Highest zone-center phonon (calculated without LO-TO splitting): theory against experiment

magnesite (MgCO3) (R-3c)
- calculated, r²SCAN+D3(BJ)-ATM: 1462 cm⁻¹
- calculated, PBE: 1416 cm⁻¹
- calculated, RPBE: 1405 cm⁻¹
- calculated, PBEsol: 1448 cm⁻¹
- calculated, r2SCAN: 1458 cm⁻¹
- calculated, PET-OMAD-S (machine-learned potential): 1434 cm⁻¹
- calculated, PET-MAD-S 1.6 (machine-learned potential): 1441 cm⁻¹
- calculated, HSE06: 1497 cm⁻¹
- experiment: 1446 cm⁻¹ (single crystal, Raman)

thiourea (CH4N2S) (Pnma)
- calculated, LDA: 3319 cm⁻¹
- calculated, HSE06+D3: 3599 cm⁻¹
- calculated, PET-OMAD-S+D3(BJ) (machine-learned potential): 3366 cm⁻¹
- calculated, rVV10: 3431 cm⁻¹
- calculated, r²SCAN+D3(BJ): 3560 cm⁻¹
- experiment: 3377 cm⁻¹ (powder, FTIR transmission)

double perovskite Ba2CaWO6 (Fm-3m)
- calculated, HSEsol: 877.2 cm⁻¹
- calculated, HSE06: 857.6 cm⁻¹
- calculated, PBEsol+D3(BJ): 852.4 cm⁻¹
- calculated, r2SCAN: 840.7 cm⁻¹
- calculated, MACE-MPA-0 (machine-learned potential): 800.2 cm⁻¹
- calculated, BEEF-vdW: 799.2 cm⁻¹
- calculated, PBEsol: 836.1 cm⁻¹
- calculated, PET-OMat-S (machine-learned potential): 799.5 cm⁻¹
- experiment: 838 cm⁻¹ (powder, Raman)

Na2FeC5N6H4O3 (Pnnm)
- calculated, PBEsol: 3677 cm⁻¹
- calculated, r2SCAN: 3797 cm⁻¹
- experiment: 3630 cm⁻¹ (FTIR)

tetragonal BaO2
- calculated, r2SCAN: 910.8 cm⁻¹
- calculated, PET-OMAD-S (machine-learned potential): 885.1 cm⁻¹
- calculated, PBEsol: 919.4 cm⁻¹
- calculated, PBE0: 962 cm⁻¹
- calculated, SevenNet-0 (machine-learned potential): 864 cm⁻¹
- calculated, HSE06: 960 cm⁻¹
- calculated, LDA: 939.1 cm⁻¹
- calculated, PBE: 875 cm⁻¹
- experiment: 843 cm⁻¹ (powder, Raman)

HgS (P3221)
- calculated, PBE: 337.1 cm⁻¹
- calculated, PET-OMAD-S (machine-learned potential): 329 cm⁻¹
- calculated, PET-OMat-S (machine-learned potential): 334.9 cm⁻¹
- experiment: 342 cm⁻¹ (Raman and infrared spectroscopy)
- experiment: 347.6 cm⁻¹ (cinnabar, powder, Raman spectroscopy)

X2-Y2SiO5 (C2/c)
- calculated, r2SCAN: 994 cm⁻¹
- calculated, HSE06: 998 cm⁻¹
- experiment: 970.5 cm⁻¹ (infrared generalized ellipsometry)

NaFeAs (P4/nmm)
- calculated, PET-OMat-S (machine-learned potential): 276.3 cm⁻¹
- calculated, PET-OMAD-S (machine-learned potential): 304.4 cm⁻¹
- calculated, PBEsol: 313.4 cm⁻¹
- calculated, r2SCAN: 257 cm⁻¹
- experiment: 281 cm⁻¹ (single crystal, polarised Raman scattering)